Calculated properties

KRhGeS4 [Imma], in the AgRhGeS4 lattice
functional: r²SCAN
mean distance to the closest neighbouring atom: 2.360 angstrom
mean bond length between the K site and its 4 nearest neighbours: 2.565 angstrom

ZrV2S4 [Cm], on the lattice of ZrV2Se4
functional: r²SCAN
maximum site-projected spin moment: 2.487 μB

MgSn3C [Pm-3m]
functional: r²SCAN
electronic density of states near the Fermi level (within about 0.2 eV): 0.578 states/eV per atom

CuBS2 [P21], +1.5% uniaxial strain along [001], other dimensions held
functional: DD-RSH-CAM
calculated band-gap energy: 2.57 eV
measured: CuBS2 (I-42d): optical gap 3.61 eV (at an unstated temperature, by diffuse reflectance, on a powder)

InMnGaCl6 [P312], moments aligned ferromagnetically
functional: r²SCAN
maximum site-projected spin moment: 4.493 μB

Mo2Sn3Se10 [C2/m]
functional: rev-vdW-DF2
electronic density of states near the Fermi level (within about 0.4 eV): 0.533 states/eV per atom

PdNb2Te6 [C2/m]
functional: HSE
calculated band-gap energy: 0.00 eV

Ti6Mo7 [R-3m]
functional: MACE-MPA-0 (machine-learned potential)
lowest optical-branch frequency at the BZ center (negative for an imaginary mode): 67.37 cm⁻¹